Computed values

At the DFT-PBEsol level, Hf$_3$CaBa$_2$O$_9$ (Cmmm, #65) shows a computed smallest direct gap of 3.721 eV.

According to DFT (LDA), Na2TaNbO6 (R3) has a computed smallest direct gap of 2.642 eV.

According to HSE06@PBE, Na3SbS3 (R3c) has a computed smallest direct gap of 3.477 eV.

According to DFT-PBE, PbSi$_3$C$_4$ (P3m1, #156) (+1.5% uniaxial strain along [11-20]) has a computed smallest direct gap of 1.002 eV.

According to DFT-HSE06, ordered Si$_{0.75}$Ge$_{0.25}$O$_2$ (Pmm2, #25) has a computed smallest direct gap of 5.575 eV.

According to WC, HfSrO$_3$ (Imma, #74) (-3% biaxial strain in the (001) plane) has a computed smallest direct gap of 3.801 eV. When HfSrO3 (Pnma) is measured, the band gap is 6.1 eV (film, spectroscopic ellipsometry).

According to DFT-HSE06, In6Se7 (P21/m) has a computed smallest direct gap of 0.498 eV. In experiments on it, the smallest direct gap is 0.81 eV (20 K, microthermoreflectance).

According to GW (G0W0@PBE), InGa2P3 (I-4m2) has a computed smallest direct gap of 1.910 eV.

At the DFT (LDA) level, ordered Si$_{0.25}$Ge$_{0.75}$ (P3m1, #156) (+1.5% biaxial strain in the (0001) plane, other dimensions held) (remark: doubtful: the gap is so narrow that the bands may be crossed or inverted) shows a computed smallest direct gap of 0.052 eV.

At the HSE06@PBE level, Ga2Al2GeO8 (C2/m) shows a computed smallest direct gap of 5.067 eV.

According to GW (G0W0@PBE), Al$_2$Os (I4/mmm, #139) (+1.6% biaxial strain in the (001) plane) has a computed smallest direct gap of 1.633 eV.

According to HSE03, a sheet of MoW$_2$S$_6$ (+2.4% uniaxial strain along a shortest lattice vector) has a computed smallest direct gap of 2.146 eV.

According to DFT-HSE06, ordered Ge$_{0.375}$Si$_{0.625}$ (P3m1, #156) (-3% biaxial strain in the (0001) plane, other dimensions held) has a computed smallest direct gap of 1.475 eV.

According to DFT-HSE06, WS$_3$ (P4/ncc, #130) has a computed smallest direct gap of 1.468 eV.

At the HSE06@PBE level, AlLuO$_3$ (R3c, #161) shows a computed smallest direct gap of 6.980 eV.

According to PBEsol+D3(BJ), CuAu-ordered In$_{0.5}$Ga$_{0.5}$P (P$\bar{4}$m2, #115) has a computed smallest direct gap of 1.042 eV. When In0.5Ga0.5P (alloy, F-43m) is measured, the band gap is 1.9 eV (298 K, direct, random alloy (disordered Ga/In)).

According to GW (G0W0@PBE), 3C-SiC has a computed smallest direct gap of 5.593 eV. Experiment gives it a smallest direct gap of 5.8 eV (3C, X5v-X1c critical point transition, assigned with band calculation, reflectivity).

According to DFT (LDA), ordered Cd$_{0.5}$Zn$_{0.5}$S$_{0.5}$Se$_{0.5}$ (P3m1, #156) has a computed smallest direct gap of 0.712 eV. As measured, Cd0.5Zn0.5S0.5Se0.5 (wurtzite, P63mc) has a band gap of 2.45 eV (film, 300 K, optical transmission).

At the DFT-HSE06 level, Zn2SSe (P3m1) shows a computed smallest direct gap of 2.747 eV.

At the r2SCAN+D3(BJ) level, Ga2AlN3 (P3m1) (+1.5% uniaxial strain along [11-20]) shows a computed smallest direct gap of 2.759 eV. In the lab, Ga2AlN3 (alloy, P63mc) shows a band gap of 4.09 eV (film, photoluminescence peak).

According to PW91, Sn$_2$PbBaO$_6$ (P4/mmm, #123) has a computed smallest direct gap of 1.847 eV.

At the PBEsol0 level, ordered Ge$_{0.3}$Si$_{0.7}$ (Imm2, #44) (at 2 GPa) shows a computed smallest direct gap of 1.544 eV.

At the DFT-PBEsol level, SnSi$_2$O$_6$ (C2, #5) (-1.2% biaxial strain in the (100) plane) shows a computed smallest direct gap of 3.512 eV.

At the GW (G0W0@PBE) level, Mg3CTe (Pm-3m) shows a computed smallest direct gap of 1.210 eV.